DFT results

formula, space group, functional, unit-cell edge length a [Å], length of lattice vector b [Å], c-axis lattice parameter [Å], unit cell parameter beta [degrees], lab value
TaCl4, No. 12, PBE0, 13.517, 6.782, 8.804, 130.47, "a = 11.898, b = 6.775, c = 8.145 Å (diffraction cell quoted from ICSD 402406, on the paper's own axes)"